DFT results

| Compound | Space group | System | Theory | Remark | top zone-centre optical mode [1/cm] | lab value |
|---|---|---|---|---|---|---|
| PtNiGe | P4/nmm | - | SevenNet-0 (machine-learned potential) | without LO-TO splitting | 271 | - |
| Pt2GeSi | Fm-3m | - | MACE-MPA-0 (machine-learned potential) | without LO-TO splitting | 160 | - |
| NbAg₄ | I4/m | - | GGA-PBEsol | without LO-TO splitting | 186 | - |
| MoW₃ | Immm | on the lattice of TaW3 | HSE06 hybrid DFT | without LO-TO splitting | 253 | - |
| Ti6ZnAl | Pm-3 | - | HSE06 hybrid DFT | without LO-TO splitting | 352 | - |
| LiYCl4 | C2/m | - | r2SCAN+D3(BJ) | without LO-TO splitting | 312 | - |
| quaternary Heusler MnCoNiSn | - | +1% biaxial strain in the (001) plane, other dimensions held | HSE06 hybrid DFT | without LO-TO splitting | 223 | - |
| CuAg | P-6m2 | - | DFT-LDA | without LO-TO splitting | 228 | - |
| OsIn₃ | P4₂/mnm | - | PET-OMat-S (machine-learned potential) | without LO-TO splitting | 222 | - |
| In₂GaNSb₂ | P3m1 | - | GGA-PBEsol | without LO-TO splitting | 495 | - |
| R-phase bismuth iron oxide | - | -1% biaxial strain in the (10-10) plane | r2SCAN meta-GGA | without LO-TO splitting | 635 | unstrained BiFeO3 (rhombohedral R3c): highest zone-centre phonon 525 cm⁻¹ (bulk sample, E mode, Raman spectroscopy) |
| TaNO | C2/m | - | SevenNet-0+D3(BJ) (machine-learned potential) | without LO-TO splitting | 863 | TaNO (P21/c): highest zone-centre phonon 835 cm⁻¹ (powder, Raman at ambient conditions) |